trigonal HfSn₃S₆Se₂ [P3m1], (10-10) biaxial strain, ε = +1.5%; HSE06+D3; computed lowest direct band-gap energy E_dir: 1.738 eV; strain-induced change in total energy: 2.564 meV per atom; mean biaxial stress (tension positive): 1.040 GPa
tetragonal YbFCl [P4/nmm]; Hartree-Fock (remark: 4f levels left out); median photon energy of the optical transitions: 20.54 eV
SrPb2N2 [P-3m1]; DFT (LDA) (remark: doubtful: it includes the strain energy of another functional's geometry); ΔE_f: -0.35 eV atom⁻¹
orthorhombic Mn₃Co₂Ni₇ [Pmmm], uniaxial [100] strain of -2.25%; DFT-PBEsol; volume: 10.6 Å³ per atom
tetragonal Rb₂TlAlCl₆ [P4/mmm]; DFT (r2SCAN); mass per unit volume: 3.213 g/cc; mean nearest-neighbor separation: 2.735 Å; cell length a: 5.523 Å; unit cell dimension c: 10.42 Å; mean distance d_avg of the 2 nearest atoms from the Al site: 2.123 Å
Ru2Ir9Co [P4/mmm], at 1.5 GPa; DFT (r2SCAN); relative volume variation: -0.427 %
tetragonal MgMnSi [P4/nmm]; hybrid DFT (HSE06); computed energy band gap: 0.00 eV
rhombohedral CaCdC₂O₆ [R-3], using the CaMgC₂O₆ cell parameters; DFT-PBEsol; average high-frequency dielectric constant: 3.180; orientationally averaged refractive index in the long-wavelength limit: 1.783; birefringence n_∥ − n_⊥ relative to the optic axis: -0.221
monoclinic Cs₂S₅ [C2/m]; DFT-PBEsol; volume: 28.7 Å³ per atom; vs experiment: Cs2S5 (P212121): volume = 31.99 Å³/atom (diffraction)
cubic RaCaScPO₆ [F-43m], using the RaCaScSbO₆ cell parameters; HSE06+BSE; lowest direct exciton binding energy: 0.788 eV; n_BSE(589 nm): 2.136
orthorhombic Mg₄RhAu [Cmmm]; PET-OMat-S (machine-learned potential); volume: 18.1 Å³ per atom
monoclinic CuF₃ [C2/m]; rev-vdW-DF2; largest single-site spin moment (m_max): 1.029 Bohr magnetons; median photon energy of the optical transitions: 2.711 eV
hexagonal Co₄PtNi [P-6m2]; MACE-MPA-0 (machine-learned potential); bulk modulus: 203 GPa
rhombohedral CdCr₂VO₆ [R3], uniaxial strain ∥ [11-20]: +3%, transverse dimensions constant; DFT (r2SCAN) (remark: doubtful: the cells may differ in a second way, such as a distortion that only some of them made, so their differences needn't come from the stated change); computed energy band gap: 0.46 eV
cubic TiGa₇ [Fm-3m], (001) biaxial strain, ε = +1%; DFT (r2SCAN); mass per unit volume: 6.644 g/cc; mean nearest-neighbor separation: 2.863 Å; d_min(Ga–first shell): 2.863 Å; maximum first-shell Ga–neighbour separation r_max: 2.890 Å; strain perpendicular to the (001) plane: -0.925 %
orthorhombic MnRuZn₄ [Immm]; DFT-PBEsol (remark: not the ground state; without LO-TO splitting); highest phonon wavenumber at q = 0 (without LO–TO splitting): 264 1/cm
monoclinic HfNb₂Sn [P2₁/m]; PET-OMat-S (machine-learned potential); lowest zone-centre optic mode frequency (negative when imaginary): 50.07 1/cm
triclinic C₂₆H₂₆S₂ [P-1]; rVV10; lowest zone-centre optic mode frequency (negative when imaginary): 51.92 1/cm
tetragonal Ba₂CuNi₃P₈ [P-4m2]; GAM; volume: 17.8 Å³ per atom
C16H10HgN4O2 [P-1]; rVV10; volume: 10.3 Å³ per atom; vs experiment: volume = 10.44 Å³/atom (85 K, diffraction)
Hf3Ni4 [I4/mmm], on the lattice of Ti3Ni4; hybrid DFT (HSE06); electronic density of states near the Fermi level (within about 0.2 eV): 0.408 states/eV per atom
monoclinic K₃BAs₂ [C2/c]; rSCAN; computed energy band gap: 1.71 eV
Ba2MgMnO6 [Fm-3m]; CHGNet 0.3.0 (machine-learned potential); isotropic aggregate V_P: 5.370 km/s; shear sound speed (polycrystalline): 2.748 km/s; Debye temperature from elastic constants: 384.9 K
hexagonal SrCu₃Al₂ [P6/mmm]; DFT-PBEsol; volume: 16.7 Å³ per atom